DFT results

We ran rev-vdW-DF2 on TaMoSe4 (P-6m2) (-1.2% biaxial strain in the (0001) plane) and found that its relative change in the (0001) interplanar spacing is 0.498 %. When MnSnN2 (P3m1) is calculated with rev-vdW-DF2, the DOS near EF (about ±0.2 eV) is 0.443 states/eV per atom, the ⟨vF⟩ is 3.188 10⁵ m/s, the spin polarization near the Fermi level is -18.14 % and the maximum spin magnetic moment on a single atom is 2.193 μB. In the lab, PdSn4 (Ccce) shows a volume of 23.55 Å³/atom (diffraction). When PdSn4 (Ccce) is calculated with MACE-MPA-0 (machine-learned potential), the average volume per atom is 24.6 Å3/atom. We ran PBEsol on Au3CuSn4 (P-3m1) and found that its average volume per atom is 21.5 Å3/atom. We ran PBEsol on Pb3S2Se (I4/mmm, #139) and found that its E_form is -0.54 eV atom⁻¹. When orthorhombic perovskite TiBaO3 is calculated with rev-vdW-DF2 (remark: doubtful: it includes the strain energy of another functional's geometry), the energy difference ΔE with respect to the P63/mmc phase is -12.04 meV atom⁻¹. When Pb3CuO4 (Fmm2, #42) is calculated with r²SCAN+rVV10 (remark: doubtful: it includes the strain energy of another functional's geometry), the E_form is -1.12 eV atom⁻¹. We ran PBE+D3(BJ) on Sb4S3Se3 (Pm) (-1.2% biaxial strain in the (001) plane) and found that its longest Sb–neighbour distance in the first coordination sphere is 3.266 angstrom and its relative change in the (001) interplanar spacing is 1.234 %. When MnI2 (CdI2 type, P-3m1) at ambient pressure is measured, the ordered moment is 4.6 μB (for Mn, helimagnetic phase). When CdI2-type MnI2 (at 6 GPa) is calculated with LDA (remark: not the ground state), the maximum spin magnetic moment on a single atom is 4.309 μB. We ran PBEsol on AlNi2W (Fm-3m, #225) (at 12 GPa) and found that its cell length a is 5.759 angstrom, its volumetric mass density is 11.41 g/cm^3, its average distance from each atom to its closest neighbor is 2.494 angstrom, its minimum first-shell distance around W is 2.494 angstrom, its longest W–neighbour distance in the first coordination sphere is 2.494 angstrom and its dilatation ΔV/V is -4.564 %. We ran MACE-MPA-0 (machine-learned potential) on NiPt8Fe7 (Cmmm, #65) and found that its average volume per atom is 14.0 Å3/atom. We ran AM05 on ordered Ta0.25Nb0.75As0.5P0.5 (Pmm2, #25) (+2.4% uniaxial strain along [001], other dimensions held) and found that its DOS near EF (about ±0.2 eV) is 0.180 states/eV per atom, its strain energy is 7.534 meV atom⁻¹ and its stress along the uniaxial loading direction (positive for tension) is 5.953 GPa. We ran PBE on rhombohedral NiNaO2 and found that its net spin moment is 0.25 μB/atom. We ran MS2 on FeSe (P63/mmc, #194) (spins ferromagnetic) and found that its net spin moment is 0.16 μB/atom. When NiPtFeCr (Pmm2, #25) is calculated with MACE-MPA-0 (machine-learned potential), the average volume per atom is 12.9 Å3/atom. We ran r2SCAN on WS3 (P4/nmm, #129) (remark: doubtful: the gap is so narrow that the bands may be crossed or inverted) and found that its theoretical minimum direct band gap is 0.017 eV. We ran PBEsol on Ta3CN2 (Amm2, #38) (+1.5% biaxial strain in the (010) plane) and found that its longest N–neighbour distance in the first coordination sphere is 2.194 angstrom and its relative change in the (010) interplanar spacing is -1.011 %. When Bi3Ba (Pm-3m, #221) is calculated with PBEsol, the DOS near EF (about ±0.2 eV) is 0.556 states/eV per atom, the ⟨vF⟩ is 8.258 10⁵ m/s, the isotropically averaged Drude plasma energy is 6.200 eV and the ρ × λ (directional average) is 13.00 10⁻¹⁶ Ω m². When graphite (C) (P63/mmc) (+3% biaxial strain in the (0001) plane) is calculated with LDA (remark: doubtful), the wavenumber of the lowest-lying optical phonon at the Brillouin zone centre (negative if imaginary) is -60.91 cm^-1. When NiPtW2 (Pmmm, #47) (+1.5% biaxial strain in the (001) plane) is calculated with PET-OMat-S (machine-learned potential), the strain energy is 10.86 meV atom⁻¹ and the average in-plane normal stress (+ tensile, − compressive) is 7.691 GPa. We ran LDA on Zn2MgPAs (P3m1, #156) and found that its E_form is -0.35 eV atom⁻¹. When Ga3PAsSb (P3m1, #156) is calculated with PBEsol, the wavenumber of the lowest-lying optical phonon at the Brillouin zone centre (negative if imaginary) is 46.17 cm^-1. When NbLi7O6 (R3, #146) is calculated with PBE (remark: doubtful: it includes the strain energy of another functional's geometry), the E_form is -2.13 eV atom⁻¹. We ran PBEsol on TaAlBa2O6 (P4/mmm, #123) (-1% biaxial strain in the (001) plane) and found that its total (electronic + ionic) dielectric constant is 35.4.